compound & symmetry & case & experiment & method & remark & volume [Å³/atom] \\
\hline
monoclinic Sn₄Ag₂Cu & C2/m & - & - & DFT-r2SCAN & - & 22.1 \\
InBi & P4/nmm & +1.5% biaxial strain in the (100) plane & unstrained InBi (P4/nmm): volume = 29.88 Å³/atom (diffraction) & DFT-r2SCAN & - & 31.9 \\
orthorhombic Zr₄Sr₄O₁₁ & Amm2 & - & - & DFT-HSE06 & - & 14.6 \\
tetragonal La₂NP & P4/nmm & - & - & DFT-r2SCAN & - & 24.2 \\
trirutile TiLi₂F₆ & - & +0.8% biaxial strain in the (100) plane & unstrained TiLi2F6 (P42/mnm): volume = 10.64 Å³/atom (diffraction) & DFT-r2SCAN & - & 10.5 \\
orthorhombic SiO₂ & P2₁2₁2₁ & +1% biaxial strain in the (010) plane & unstrained SiO2 (P3221): volume = 12.57 Å³/atom (diffraction) & DFT-PBEsol & - & 15.3 \\
CoNi3Cu2 & P3m1 & -1.2% uniaxial strain along [11-20] & - & DFT-PBEsol & - & 10.6 \\
triclinic CH₃N₃O₂Se & P1̄ & - & - & rVV10 & - & 11.8 \\
B7N3P3As & Imm2 & at 12 GPa & - & DFT-PBEsol & - & 8.8 \\
monoclinic Al₅Cu₂AgNi₂ & C2/m & +1.2% biaxial strain in the (010) plane & - & DFT-r2SCAN & - & 14.2 \\
rhombohedral Mn₂PbMgTe₄ & R3m & - & - & DFT-r2SCAN & not the ground state & 35.9 \\
BaAuP & P-6m2 & +1% uniaxial strain along [0001] & - & DFT-r2SCAN & - & 25.9 \\
orthorhombic ZrLuNO₂ & I2₁2₁2₁ & at 8 GPa & - & DFT-HSE06 & - & 12.5 \\
trigonal AlGaP₂ & P3m1 & - & - & DFT-PBEsol & - & 20.3 \\
orthorhombic CuAg₃ & Pmmn & - & - & HISS & - & 16.4 \\
tetragonal MnBeS₂ & I4̄2d & at 4.5 GPa & - & PET-OMat-S (machine-learned potential) & - & 16.9 \\